Computed values

crystal & symmetry & case & measured & theory & result \\
\hline
Rb2Co2O5 & R-3m & - & - & r2SCAN+U & volume 22 Å^3/atom \\
Nb$_3$RuS$_6$ & P6$_3$22, No. 182 & - & - & DFT (LDA) & net magnetic moment μ 0.0 Bohr magnetons per atom \\
O$_2$PdY & R$\bar{3}$m, No. 166 & double counting: following, kelvin: 600 & - & PBEsol+DMFT at 600 K & share of the density of states projected onto magnetic ions at the poorer gap edge in dynamical mean-field theory (0 if there is no gap or a wide band sets it) 0.0 % \\
AlCo$_3$U$_2$ & P6$_3$/mmc, No. 194 & - & - & DFT-PBE & calculated E$_{gap}$ 0.0 eV \\
AlCo$_2$Si$_2$ & P$\bar{3}$m1, No. 164 & - & - & DFT-PBE & density ρ 5.39 g/cm^3; energy relative to competing phases 8 meV/atom; cohesive energy (E$_{coh}$) 5.05 eV/atom; density of states at the Fermi energy 0.30 per eV per atom \\
MnPd2F6 & P42/mnm & - & - & r2SCAN+U & calculated smallest valence-to-conduction band separation at the same k-point 1.51 eV \\
GdNb2BeB5 & P63/mmc & - & - & DFT-r2SCAN & density ρ 7.20 g/cm^3; energy relative to competing phases 10 meV/atom; cohesive energy (E$_{coh}$) 6.46 eV/atom; density of states at the Fermi energy 0.14 per eV per atom \\
CClLa$_2$ & R$\bar{3}$m, No. 166 & - & - & DFT-PBE & formation energy -1.0 eV/atom \\
As$_2$F$_2$GeO$_4$ & P$\bar{1}$, No. 2 & - & - & DFT-PBE & volume 19 Å^3/atom \\
Fe$_3$Ni$_3$O$_8$ & R$\bar{3}$m, No. 166 & double counting: fixed, kelvin: 600 & - & PBEsol+DMFT at 600 K with a fixed double counting, paramagnetic & DMFT spectral gap in the paramagnetic state 0.0 eV; maximum persistent local moment μ$_{loc}$ (one Cartesian component, paramagnetic DMFT) 3.9 μB; largest equal-time local moment ⟨m_z²⟩^(1/2) from dynamical mean-field theory (DMFT) 4.00 μB \\
ReOCl3 & C2/m & - & - & DFT-r2SCAN & density ρ 4.44 g/cm^3; energy relative to competing phases -15 meV/atom; cohesive energy (E$_{coh}$) 3.96 eV/atom; density of states at the Fermi energy 0.10 per eV per atom \\
F$_3$OW & P4$_2$/mnm, No. 136 & - & - & r2SCAN+rVV10 & calculated smallest valence-to-conduction band separation at the same k-point 0.18 eV \\
KMnO2 & P-4m2, no. 115 & - & - & DFT-r2SCAN & largest site-resolved magnetic moment 3.30 μB; saturation magnetization 0.16 T; magnitude of the spin polarization at the Fermi level 39 %; energy gain of the FM state over the most stable alternative spin configuration -8.9 meV per magnetic atom \\
gallium triiodide & Cmcm, No. 63 & - & GaI3 (monoclinic, P21/c): density 4.5 g/cm³ (298 K) & r2SCAN+D4 & density ρ 4.32 g/cm^3; energy relative to competing phases 62 meV/atom \\
CrTaF8 & C2/c & - & - & r2SCAN+U & density ρ 3.68 g/cm^3; energy relative to competing phases 78 meV/atom \\
ferroelectric RbH2PO4 & Fdd2 & - & volume 13.04 Å³/atom (diffraction) & DFT-r2SCAN & volume 13 Å^3/atom \\